Calculated properties

HSE06+D3 predicts that tetradecafluoropentacene in P2_1/c has a theoretical lowest direct band-gap energy E_dir of 1.081 eV. As measured, C22F14 (P21/c) has a band gap of 2.5 eV (film, 10 nm).
DFT-r2SCAN gives a sheet of Ge3S4Se2 an ionization potential of 5.91 eV.
DFT-HSE06 gives MgAg2SiO4 in I-4 (at p = 2 GPa) a lattice parameter along the a axis of 4.947 Å, a unit cell dimension c of 8.394 Å, a calculated density of 5.370 g/cm³, a mean nearest-neighbour distance of 1.857 Å, a shortest center-to-vertex distance in the Mg coordination polyhedron of 1.936 Å and a longest Mg bond length in the first coordination shell of 1.936 Å.
LC-ωPBE gives CaS2C2O6H6 in R-3 a theoretical lowest direct band-gap energy E_dir of 12.29 eV.
MACE-MPA-0 (machine-learned potential) gives Ta2Li2SeS3 in P3m1 an elastic constant C44 of 33.40 GPa, a νH of 0.234, a polycrystalline longitudinal sound velocity of 4.258 km/s, a speed of sound (shear waves, polycrystal) of 2.511 km/s and a Debye temperature ΘD from the average sound velocity of 325.3 K.
DFT-r2SCAN predicts that AgBa2B2Se6 in C2/m has a calculated density of 4.967 g/cm³, a mean nearest-neighbour distance of 2.250 Å, a lattice parameter along the a axis of 12.42 Å, a unit-cell parameter b of 6.649 Å, a unit cell dimension c of 7.739 Å and an angle between the a and c axes of the conventional cell of 113.3 degrees.
DFT-r2SCAN gives Al4Nb3C6 in R-3m a volume per atom of 11.3 Å³ per atom.
EAM (force field) predicts that Ag4Au in I4/mmm has a G_VRH of 31.82 GPa, a modulus of elasticity (Hill average) of 87.04 GPa, an elastic constant C11 of 170.4 GPa, an elastic constant C12 of 68.10 GPa, an elastic constant C13 of 96.48 GPa and an elastic constant C33 of 126.0 GPa.
rVV10 gives C20H8I2Mn2O8S2 in P-1 (remark: without LO-TO splitting) a highest phonon wavenumber at q = 0 (without LO–TO splitting) of 3142 cm-1.
DFT-HSE06 gives CdPb4Te5 in I4/mmm (+2% (001) biaxial strain) a theoretical band gap Eg of 0.67 eV.
AM05 predicts that Cd2SiTe4 in I-42m has a lowest Γ-point phonon frequency excluding acoustic modes (imaginary reported as negative) of 41.61 cm-1.
rev-vdW-DF2 gives Sb3AsP12 in R3m an electronic DOS in a window of about ±0.4 eV centered on the Fermi energy of 0.213 states/eV per atom.
PET-OMat-S (machine-learned potential) gives scheelite-type scandium orthovanadate (uniaxial strain ∥ [110]: -2.4%) a volume per atom of 10.8 Å³ per atom. Measurements on unstrained ScVO4 (I41/amd) find a volume of 11.79 Å³/atom (296 K, diffraction).
DFT-HSE06 gives Ru4W4Ta in I4/mmm an electronic DOS in a window of about ±0.2 eV centered on the Fermi energy of 0.529 states/eV per atom.
DFT-r2SCAN gives FeB-type hafnium monosilicide a volume per atom of 16.9 Å³ per atom. Experimentally, HfSi (Pnma) has a volume of 16.97 Å³/atom (diffraction).
r²SCAN+rVV10 gives MoZrTi2S8 in P2/m (remark: doubtful) a bulk elastic modulus of 39 GPa.